DFT results

HfTiNb$_2$Se$_8$ (No. 12) by HSE06+D3(BJ) → DOS near E$_F$ (about ±0.4 eV) 0.348 states/eV per atom, ω$_{max}$(Γ) of the simulation cell 320.8 cm^-1, mixing enthalpy with respect to P2/m HfNbSe$_4$ and P2/m TiNbSe$_4$ 5.727 meV/atom
LaPd$_3$Au$_2$ (No. 191) by OFR2 → DOS near E$_F$ (about ±0.4 eV) 0.440 states/eV per atom
Ru$_5$Ge (No. 10) by OFR2 → DOS near E$_F$ (about ±0.4 eV) 1.068 states/eV per atom
Au3In (Pm-3m) by PBEsol → DOS near E$_F$ (about ±0.4 eV) 0.325 states/eV per atom, ω$_{max}$(Γ) of the simulation cell 147.1 cm^-1
PdC$_2$ (No. 205), lattice parameters set to PdN$_2$ values by SCAN → DOS near E$_F$ (about ±0.4 eV) 0.323 states/eV per atom
Co10TiAl (Imm2) by GAM (remark: doubtful) → DOS near E$_F$ (about ±0.4 eV) 1.187 states/eV per atom, spin polarisation of the electronic states near the Fermi level -68.07 %, largest on-site spin moment 1.692 μB, mixing enthalpy with respect to P$\bar{6}$2m Co$_5$Al and P$\bar{6}$2m Co$_5$Ti 8.726 meV/atom
pyrochlore Lu$_2$V$_2$O$_7$ by r2SCAN → DOS near E$_F$ (about ±0.4 eV) 0.222 states/eV per atom, spin polarisation of the electronic states near the Fermi level 99.98 %, largest on-site spin moment 0.889 μB; vs experiment: ordered moment = 0.97 μB (powder, for V, 5 K, SQUID saturation moment per V)
ReMo$_2$S$_4$SeTe (No. 8) by SCAN → DOS near E$_F$ (about ±0.4 eV) 0.518 states/eV per atom